First-principles data

When AlNOZn (space group Pca2$_1$, orthorhombic) is calculated with PBEsol+D3, the calculated energy gap is 2.26 eV.
When wurtzite InP (space group P63mc) (-0.75% uniaxial strain along [1-100]) is calculated with DFT-HSE06, the calculated energy gap is 1.45 eV. Experimentally, InP (P63mc) has a band gap of 1.42 eV (nanostructure, 300 K, photoluminescence).
We ran HSEsol on BaO$_3$W (space group Pm$\bar{3}$m, cubic) and found that its calculated energy gap is 0.00 eV.
When HfZrNi2 (space group Amm2) is calculated with DFT-HSE06, the calculated energy gap is 0.00 eV.